First-principles data

| compound | space group | system | method | remark | result | expt. |
|---|---|---|---|---|---|---|
| Rb2FeF6 | I4/mmm | - | r2SCAN | - | density 3.70 g/cm³; cohesive energy 3.99 eV/atom | - |
| FeCa$_{2}$N$_{2}$ | C2/m, monoclinic | - | r2SCAN | - | density 3.49 g/cm³; energy above competing phases -27 meV/atom; cohesive energy 4.58 eV/atom | - |
| NbSeI$_{3}$ | P2/c, monoclinic | - | r2SCAN+rVV10 | - | density 5.33 g/cm³; energy above competing phases 5 meV/atom; cohesive energy 3.40 eV/atom | - |
| defect chalcopyrite Ga$_{2}$ZnTe$_{4}$ | - | - | HSE06 | - | calculated band gap 1.80 eV | band gap = 1.35 eV (defect chalcopyrite, 298 K, structure uncertain) |
| CdBa$_{2}$H$_{6}$ | I4/mmm, tetragonal | - | HSE06 | - | formation energy -0.37 eV per atom | - |
| KIrCd3 | Pm-3m | - | r2SCAN | - | calculated band gap 0.00 eV | - |
| CuCs$_{2}$Cl$_{4}$ | Pnma, orthorhombic | - | r2SCAN+rVV10 | the magnetic order is undecided | largest atomic moment 0.58 μB; magnetisation 0.00 T; lead of parallel spins over the best other order -1 meV per magnetic atom | CuCs2Cl4 (tetragonal layered, I4/mmm): saturation moment per atom = 0.1557 μB (in the basal plane, 2 K, SQUID magnetization) |
| ZnNiY | Pnma, orthorhombic | - | PBE | - | density 6.56 g/cm³; energy above competing phases -18 meV/atom; cohesive energy 3.81 eV/atom; states at Fermi level 0.62 per eV per atom | - |
| Pd$_{3}$K$_{2}$Se$_{4}$ | Fddd, orthorhombic | nonmagnetic calculation | r2SCAN+rVV10 | - | volume 24.8 Å³ per atom | - |
| Tc$_{2}$AcNaO$_{6}$ | Pmma, orthorhombic | - | r2SCAN+rVV10 | - | density 7.31 g/cm³; energy above competing phases 6 meV/atom; cohesive energy 5.88 eV/atom | - |
| AlInCaTe$_{4}$ | I$\bar{4}$, tetragonal | - | HSEsol | - | magnetic moment 0.00 μB per atom | - |
| NaRa2IO6 | Fm-3m | - | HSE06 | - | calculated band gap 4.32 eV | - |
| Sn$_{3}$PdRu$_{5}$Mg$_{3}$ | I$\bar{4}$m2, tetragonal | - | r2SCAN | - | magnetic moment 0.00 μB per atom | - |
| LiBaInP2 | P21/c | - | PBE | - | formation energy -0.78 eV per atom | - |
| NiCa$_{2}$Sr$_{2}$O$_{5}$ | C2/m, monoclinic | - | r2SCAN+U | - | formation energy -2.66 eV per atom | - |
| Cr$_{2}$MnNiO$_{6}$ | R3, rhombohedral | - | r2SCAN+U | - | energy above competing phases 18 meV/atom | - |